Calculated properties

V2S3 (space group R-3c), at 4 GPa / N12 / calculated band gap 0.00 eV
Mg2HfZrN4 (space group P2/m), +3.6% biaxial strain in the (010) plane, other dimensions held / DSH / calculated band gap 2.25 eV
Sc3Y2GaN6 (space group P3m1), on the lattice of Sc3In2GaN6 / hybrid DFT (HSE06) / calculated band gap 2.99 eV
zircon-type LuPO4, under an applied pressure of 8 GPa / DD-RSH-CAM+SOC / calculated band gap 10.57 eV [measured: LuPO4 (I41/amd) at ambient pressure: optical gap 8.6 eV (host exciton creation energy)]
Hf2Nb2CN2 (space group Imm2) / hybrid DFT (HSE06) / calculated band gap 0.00 eV
RbMg4SbBi2 (space group P4/mmm) / DFT (LDA) / calculated band gap 0.60 eV
SeO2 (space group Ima2) / ωB97X / calculated band gap 8.94 eV
CoCu2GeSe4 (space group I-42m) / SCAN+rVV10 / calculated band gap 0.00 eV